First-principles data

* TaMoN in P3m1: PBEsol bulk modulus 286 GPa
* SnSi2C3 in I-4m2: PET-OMat-S (machine-learned potential) bulk modulus 174 GPa
* WMoO4 in P-6m2: PET-MAD-S 1.6+D3(BJ) (machine-learned potential) bulk modulus 91 GPa
* face-centered cubic titanium: PET-OMat-S (machine-learned potential) bulk modulus 86 GPa [expt.: Ti (hcp alpha phase, P63/mmc): bulk modulus 114 GPa (compression experiment)]
* In2GaAlSb4 in P3m1: SevenNet-0 (machine-learned potential) bulk modulus 40 GPa
* La2RuMnO6 in Fm-3m: LDA bulk modulus 215 GPa
* TiAg in Pm-3m, cell parameters taken from LuAg: PBE bulk modulus 21 GPa
* rock-salt lanthanum monophosphide: PBEsol bulk modulus 79 GPa [expt.: bulk modulus 67 GPa]
* Ni5Au3 in I4/mmm: EAM (force field) bulk modulus 134 GPa
* Hf2TiMoN4 in R3m: PET-OMAD-S (machine-learned potential) bulk modulus 248 GPa
* KI in Fm-3m: PBEsol bulk modulus 12 GPa [expt.: bulk modulus 12 GPa (295 K, average of room-temperature measurements in Landolt-Börnstein)]
* Cu4In3GaO8 in C2/m: MACE-MPA-0+D3(BJ) (machine-learned potential) bulk modulus 124 GPa